SnTiS2Se2 in Pm (in the ZrSnS2Se2 lattice) was studied in PBE+D3(BJ), where its density of states within about 0.2 eV of the Fermi level equals 0.272 states/eV per atom.
Experiment gives unstrained Co0.5Pd0.5 (alloy, Fm-3m) an ordered moment of 1.97 μB (for Co, magnetic diffuse neutron scattering). Within optB88-vdW, PdCo in R-3m (in the CoCu lattice) is found to have a density of states within about 0.2 eV of the Fermi level of 0.904 states/eV per atom, a mean Fermi velocity of 4.183 10⁵ m/s, a spin polarisation near the Fermi level of -65.52 % and a largest spin moment on one atom of 1.729 μB.
NiCoGeSi in Pmn2_1 was studied in PBE, where its density of states within about 0.2 eV of the Fermi level equals 0.346 states/eV per atom.
MoTi in Cmmm (+1% uniaxial strain parallel to [010]) was studied in PBE, where its density of states within about 0.2 eV of the Fermi level equals 1.188 states/eV per atom, its mean Fermi velocity equals 4.439 10⁵ m/s, its energy relative to the unstrained cell equals 0.605 meV/atom and its uniaxial stress, positive in tension equals 1.529 GPa.
orthorhombic SnPd was studied in PBEsol, where its density of states within about 0.2 eV of the Fermi level equals 0.239 states/eV per atom.
AlGaO3 in Pm-3m was studied in PW91, where its density of states within about 0.2 eV of the Fermi level equals 0.399 states/eV per atom.
Heusler Ni2MnGe in Fm-3m (under an applied pressure of 2.5 GPa) was studied in PBE, where its density of states within about 0.2 eV of the Fermi level equals 0.666 states/eV per atom, its mean Fermi velocity equals 4.055 10⁵ m/s, its spin polarisation near the Fermi level equals -24.26 % and its largest spin moment on one atom equals 3.408 μB.
Within PBEsol, WZr3HfC5 in R3m (uniaxially strained by +3% along [11-20], zero transverse strain) is found to have a density of states within about 0.2 eV of the Fermi level of 0.233 states/eV per atom, an energy relative to the unstrained cell of 16.05 meV/atom and a uniaxial stress, positive in tension of 13.91 GPa.
Co2PtSi6 in P-3m1 was studied in r2SCAN, where its density of states within about 0.2 eV of the Fermi level equals 0.244 states/eV per atom.
Within r2SCAN+rVV10, MoHfSeTe3 in P3m1 (biaxial ε∥ = +1%, (0001) plane) is found to have a density of states within about 0.2 eV of the Fermi level of 0.191 states/eV per atom.
MoWN2 in P-6m2 was studied in PBEsol, where its density of states within about 0.2 eV of the Fermi level equals 0.429 states/eV per atom.
Ti2Zr2HfN5 in Immm (biaxial ε∥ = +1%, (001) plane) was studied in PBEsol, where its density of states within about 0.2 eV of the Fermi level equals 0.389 states/eV per atom, its energy relative to the unstrained cell equals 3.687 meV/atom and its mean in-plane stress, positive in tension equals 5.319 GPa.
MgMnSe2 in Cm (on the lattice of MgMnS2) was studied in PBE (remark: doubtful), where its density of states within about 0.2 eV of the Fermi level equals 0.303 states/eV per atom.
HfW in R-3m was studied in PBEsol, where its density of states within about 0.2 eV of the Fermi level equals 1.297 states/eV per atom, its mean Fermi velocity equals 4.779 10⁵ m/s and its energy relative to the P4/mmm structure equals 90.01 meV/atom.
Within PBEsol, PbAg2Ba in R-3m (-3% uniaxial strain parallel to [0001]) is found to have a density of states within about 0.2 eV of the Fermi level of 0.305 states/eV per atom, a mean Fermi velocity of 6.752 10⁵ m/s and a uniaxial stress, positive in tension of -1.098 GPa.
Within PBEsol, NiCoSi4 in R-3m (+1.5% uniaxial strain parallel to [0001]) is found to have a density of states within about 0.2 eV of the Fermi level of 0.184 states/eV per atom and an energy relative to the unstrained cell of 2.279 meV/atom.
Pb2SbAuTe5 in P3m1 was studied in rev-vdW-DF2, where its density of states within about 0.2 eV of the Fermi level equals 0.679 states/eV per atom.
Within PBEsol, HfTa2Mo2C5 in C2/m is found to have a density of states within about 0.2 eV of the Fermi level of 0.300 states/eV per atom.
Within vdW-DF, AuAgLa in P-6m2 is found to have a density of states within about 0.2 eV of the Fermi level of 0.851 states/eV per atom and a mean Fermi velocity of 4.266 10⁵ m/s.
ReCrS6 in P4/m (under an applied pressure of 5 GPa) was studied in PBE, where its density of states within about 0.2 eV of the Fermi level equals 0.432 states/eV per atom.
YLaCo2Si2 in P4mm (at 4 GPa) was studied in PBEsol, where its density of states within about 0.2 eV of the Fermi level equals 0.769 states/eV per atom.
Within PBEsol, CoSi2 in P-3m1 (under an applied pressure of 4 GPa) is found to have a density of states within about 0.2 eV of the Fermi level of 0.529 states/eV per atom and a mean Fermi velocity of 4.502 10⁵ m/s.
Ti2MoS2Se4 in P3m1 was studied in rev-vdW-DF2, where its density of states within about 0.2 eV of the Fermi level equals 0.315 states/eV per atom.
Within PBEsol, AlZr3Ta2 in R32 (in the Hf2Zr3Al lattice) is found to have a density of states within about 0.2 eV of the Fermi level of 1.195 states/eV per atom.